Simulation summary

HSE run on HfGeSi₂O₈ [I-4m2], constrained to the HfZrSi₂O₈ lattice finished: theoretical band gap = 2.29 eV
r²SCAN run on τ-MnAl [P4/mmm], on the lattice of MnGa finished: density of states within about 0.2 eV of the Fermi level = 0.515 states/eV per atom, mean Fermi velocity = 5.303 10⁵ m/s, spin polarisation near the Fermi level = -44.81 %, largest spin moment on one atom = 2.835 μB; vs expt.: unstrained MnAl (τ, P4/mmm): ordered moment 1.94 μB (for Mn)
GGA-PBE run on Sn₇Co₃La [R-3c] finished: largest spin moment on one atom = 0.000 μB
GGA-PBEsol run on InGaAsSb [Pm], -3% biaxial strain in the (010) plane finished: energy relative to the unstrained cell = 16.83 meV/atom, mean in-plane stress, positive in tension = -3.154 GPa
GGA-PBEsol run on TiTaMo2 [Imm2], +2% biaxial strain in the (100) plane finished: volume = 16.3 Å³/atom
HSE06@PBE run on YAlO₃ [P3m1], at a pressure of 2 GPa finished: theoretical band gap = 4.77 eV
GGA-PBE run on GeTeO4 [Cmmm], on the lattice of SnTeO4 finished: theoretical band gap = 0.23 eV
GGA-PBEsol run on BST50 [Pmm2], (100) biaxial strain, ε = +0.5% finished: volume = 12.4 Å³/atom
GGA-PBEsol run on TiTaN [Cmmm], +1.8% shear strain between [100] and [001] finished: theoretical band gap = 0.00 eV
GGA-PBE run on Al₂GaP₃ [Cmc2₁], ordered, space group Cmc21, 33% unlike pairs finished: volume = 20.9 Å³/atom
bond-order (force field) run on Cd₂SeTe [R3m], +2% equibiaxial strain in (0001), other strain components zero finished: energy relative to the unstrained cell = 7.854 meV/atom, mean in-plane stress, positive in tension = 1.937 GPa
vdW-DF-cx run on yttrium nickel borocarbide [I4/mmm] finished: volume = 10.7 Å³/atom
LDA run on BiLi₂Cl₅ [I4/m] finished: volume = 22.7 Å³/atom
PBE+U run on TiNbO₄ [P4/mmm] finished: net magnetic moment = 0.17 μB/atom
GGA-PBE run on Mn₂ScYO₆ [P-3m1] (remark: not the ground state) finished: largest spin moment on one atom = 3.651 μB
r²SCAN run on Ru₃WO₈ [Pmmm] finished: longest distance from Ru to its first shell of neighbours = 2.020 Å
r²SCAN run on BaMnO3 [R3m], +4.5% biaxial strain in the (0001) plane finished: strain normal to the (0001) plane = -1.480 %
r²SCAN run on TiRu2NbO8 [Cmmm] finished: volume = 10.9 Å³/atom
LAK run on B₂CSe [P3m1] finished: hole mass (harmonic mean over directions) = 0.344 m_e
GGA-PBE run on HfTi2GeO8 [Pmm2] (remark: doubtful: it includes the strain energy of another functional's geometry) finished: formation energy = -2.77 eV/atom
GGA-PBE run on AgMo [Cmmm], (100) biaxial strain, ε = -1% (remark: doubtful) finished: lattice constant a = 3.525 Å, lattice constant b = 3.998 Å, lattice constant c = 4.652 Å, longest distance from Ag to its first shell of neighbours = 3.067 Å, strain normal to the (100) plane = 1.731 %
MACE-MPA-0 (machine-learned potential) run on BiSbSeTe₂, two-dimensional structure (remark: without LO-TO splitting) finished: highest zone-center phonon frequency = 188 cm-1
vdW-DF-cx run on Rh [P63/mmc] finished: density of states within about 0.2 eV of the Fermi level = 1.502 states/eV per atom, mean Fermi velocity = 4.106 10⁵ m/s
PET-MAD-S 1.6 (machine-learned potential) run on Al₃Cu₄Ag₃ [P3m1], (0001) biaxial strain, ε = +4.5% finished: energy relative to the unstrained cell = 26.83 meV/atom, mean in-plane stress, positive in tension = 5.654 GPa
GGA-PBEsol run on CuBaP [P6₃/mmc] finished: density = 5.708 g/cm³, mean distance to the nearest neighbour = 2.688 Å, lattice constant a = 4.124 Å, lattice constant c = 9.160 Å, mean distance from the Ba site to its 12 nearest neighbours = 3.303 Å; vs expt.: a = 4.239 Å (X-ray diffraction)
WC run on GaS, sheet, +2.4% biaxial strain in its plane finished: ionization energy = 6.07 eV
GGA-PBE run on thallium lead iodide [Cmcm], shear strain of +3% between the [001] and [100] directions finished: mean electronic relative permittivity = 6.191, long-wavelength refractive index (mean over directions) = 2.488
r²SCAN run on chalcopyrite SnBeAs₂ [I-42d] (remark: without LO-TO splitting) finished: highest zone-center phonon frequency = 517 cm-1
PBE+U run on Ti₂EuBa₄N₆ [P-1] finished: formation energy = -1.23 eV/atom
GGA-PBEsol run on OsCa₂H₆ [Fm-3m] finished: shear modulus (Hill average) = 43.98 GPa, Young's modulus (Hill average) = 107.1 GPa, elastic constant C11 = 130.6 GPa, elastic constant C12 = 29.54 GPa, elastic constant C44 = 40.08 GPa
LDA run on ZrTiO4 [Cm] (remark: doubtful) finished: hole mass (harmonic mean over directions) = 4.767 m_e
GGA-PBE run on NaCl-type sodium hydride (remark: without LO-TO splitting) finished: highest zone-center phonon frequency = 491 cm-1; vs expt.: highest zone-centre phonon 500.3 cm⁻¹ (powder, zone-centre TO phonon)